Within optB86b-vdW, rhodium monogermanide in Pnma, No. 62 is found to have a volume of 15 Å³/atom. Experimentally, it has a volume of 15.01 Å³/atom (diffraction).
Within LDA, BeMgO₂ in I4̄2d, No. 122 is found to have a volume of 9 Å³/atom.
Au₃Zn in Immm, No. 71 was studied in PBEsol, where its volume equals 16 Å³/atom. Experiment gives Au3Zn (Cmce) a volume of 16.26 Å³/atom (diffraction).
AgS in C2/c was studied in BEEF-vdW, where its volume equals 21 Å³/atom.